Calculated properties

According to r2SCAN+U, MgFeVMo<sub>3</sub>O<sub>14</sub> (space group P2<sub>1</sub>) has a maximum local magnetic moment of 3.98 μB, a magnetization of 0.00 T and an E(lowest non-FM order) − E(FM) of -2 meV per magnetic atom.
According to r2SCAN+rVV10, Ti<sub>4</sub>CoSb<sub>2</sub> (space group I4/mcm) (remark: the magnetic order is undecided) has a maximum local magnetic moment of 0.32 μB, a magnetization of 0.00 T, a Fermi-level spin polarization magnitude of 0.00 % and an E(lowest non-FM order) − E(FM) of -1 meV per magnetic atom.
According to DFT-r2SCAN, KOsF<sub>6</sub> (space group R-3) has a maximum local magnetic moment of 1.42 μB, a magnetization of 0.00 T and an E(lowest non-FM order) − E(FM) of -1 meV per magnetic atom.
At the DFT-r2SCAN level, pseudobrookite Fe<sub>2</sub>TiO<sub>5</sub> shows a maximum local magnetic moment of 3.77 μB, a magnetization of 0.00 T and an E(lowest non-FM order) − E(FM) of -183 meV per magnetic atom.
At the DFT-r2SCAN level, Gd<sub>2</sub>Co<sub>7</sub>B<sub>3</sub> (space group P6/mmm) (remark: the magnetic order is undecided) shows a maximum local magnetic moment of 7.30 μB, a magnetization of 0.12 T, a Fermi-level spin polarization magnitude of 53 % and an E(lowest non-FM order) − E(FM) of -51 meV per magnetic atom. In experiments on it, the saturation moment per atom is 0.875 μB.
At the r2SCAN+U level, CuCdMn<sub>2</sub>O<sub>6</sub> (space group C2/m) shows a maximum local magnetic moment of 2.64 μB, a magnetization of 0.00 T and an E(lowest non-FM order) − E(FM) of -35 meV per magnetic atom.
According to r2SCAN+U, Bi<sub>2</sub>MgMnO<sub>6</sub> (space group P2<sub>1</sub>/c) has a maximum local magnetic moment of 2.61 μB, a magnetization of 0.00 T and an E(lowest non-FM order) − E(FM) of -3 meV per magnetic atom.
At the DFT-r2SCAN level, RbGd<sub>2</sub>CuS<sub>4</sub> (space group Cmcm) shows a maximum local magnetic moment of 6.95 μB, a magnetization of 0.00 T and an E(lowest non-FM order) − E(FM) of -4 meV per magnetic atom.
At the DFT-r2SCAN level, GdGaO3 (space group Pnma) shows a maximum local magnetic moment of 6.86 μB, a magnetization of 0.00 T and an E(lowest non-FM order) − E(FM) of -2 meV per magnetic atom.
According to DFT-r2SCAN, MgCr<sub>2</sub>O<sub>4</sub> (space group Fd-3m) has a maximum local magnetic moment of 2.41 μB, a magnetization of 0.00 T and an E(lowest non-FM order) − E(FM) of -40 meV per magnetic atom. When MgCr2O4 (Fd-3m) is measured, the ordered moment is 2.63 μB (for Cr, 4.2 K).
At the r2SCAN+rVV10 level, Mg<sub>6</sub>AlO<sub>8</sub> (space group Fm-3m) (remark: the magnetic order is undecided) shows a maximum local magnetic moment of 0.13 μB, a magnetization of 0.08 T, a Fermi-level spin polarization magnitude of 71 % and an E(lowest non-FM order) − E(FM) of 2 meV per magnetic atom.
At the DFT-r2SCAN level, Tb<sub>2</sub>Ni<sub>3</sub>B<sub>6</sub> (space group Cmmm) (remark: 4f moments left out; the magnetic order is undecided) shows a maximum local magnetic moment of 0.31 μB, a magnetization of 0.06 T, a Fermi-level spin polarization magnitude of 18 % and an E(lowest non-FM order) − E(FM) of 3 meV per magnetic atom.
At the r2SCAN+U level, CrOF (space group Pmn2<sub>1</sub>) shows a maximum local magnetic moment of 2.34 μB, a magnetization of 0.00 T and an E(lowest non-FM order) − E(FM) of -8 meV per magnetic atom.
At the r2SCAN+U level, DyCrTeO<sub>6</sub> (space group P-31c) (remark: 4f moments left out) shows a maximum local magnetic moment of 2.42 μB, a magnetization of 0.00 T and an E(lowest non-FM order) − E(FM) of -5 meV per magnetic atom.
At the DFT-r2SCAN level, GdNpTe4 (space group P4mm) (remark: the magnetic order is undecided) shows a maximum local magnetic moment of 7.04 μB, a magnetization of 0.71 T, a Fermi-level spin polarization magnitude of 16 % and an E(lowest non-FM order) − E(FM) of 4 meV per magnetic atom.
At the DFT-r2SCAN level, MnFe2Co4Ge (space group I4/mmm) shows a maximum local magnetic moment of 3.33 μB, a magnetization of 1.90 T, a Fermi-level spin polarization magnitude of 100 % and an E(lowest non-FM order) − E(FM) of 179 meV per magnetic atom.
At the DFT-r2SCAN level, MgMnFe (space group Amm2) shows a maximum local magnetic moment of 3.46 μB, a magnetization of 0.00 T, a Fermi-level spin polarization magnitude of 0.00 % and an E(lowest non-FM order) − E(FM) of -101 meV per magnetic atom.
According to DFT-PBEsol, RbW<sub>2</sub>O<sub>6</sub> (space group Fd-3m) has a maximum local magnetic moment of 0.20 μB, a magnetization of 0.08 T, a Fermi-level spin polarization magnitude of 91 % and an E(lowest non-FM order) − E(FM) of 13 meV per magnetic atom.
At the DFT-r2SCAN level, crednerite (CuMnO<sub>2</sub>) shows a maximum local magnetic moment of 3.27 μB, a magnetization of 0.00 T and an E(lowest non-FM order) − E(FM) of -49 meV per magnetic atom. As measured, it has an ordered moment of 3.03 μB (for Mn, 4 K, neutron powder diffraction).
At the DFT-r2SCAN level, Cs<sub>3</sub>FeO<sub>3</sub> (space group P2<sub>1</sub>/c) shows a maximum local magnetic moment of 3.53 μB, a magnetization of 0.00 T and an E(lowest non-FM order) − E(FM) of -77 meV per magnetic atom.
At the DFT-r2SCAN level, C14 TaCo<sub>2</sub> (space group P6<sub>3</sub>/mmc) (remark: the magnetic order is undecided) shows a maximum local magnetic moment of 1.70 μB, a magnetization of 0.96 T, a Fermi-level spin polarization magnitude of 10 % and an E(lowest non-FM order) − E(FM) of 2 meV per magnetic atom.
According to DFT-r2SCAN, TcFe6Ge (space group Cmmm) has a maximum local magnetic moment of 2.89 μB, a magnetization of 1.88 T, a Fermi-level spin polarization magnitude of 1 % and an E(lowest non-FM order) − E(FM) of 32 meV per magnetic atom.
At the DFT-r2SCAN level, ErMn<sub>6</sub>Ge<sub>6</sub> (space group P6/mmm) (remark: 4f moments left out) shows a maximum local magnetic moment of 2.44 μB, a magnetization of 0.00 T, a Fermi-level spin polarization magnitude of 0.00 % and an E(lowest non-FM order) − E(FM) of -20 meV per magnetic atom.
At the DFT-r2SCAN level, Ag<sub>2</sub>FeSiSe<sub>4</sub> (space group Pmn2<sub>1</sub>) shows a maximum local magnetic moment of 3.31 μB, a magnetization of 0.00 T and an E(lowest non-FM order) − E(FM) of -8 meV per magnetic atom.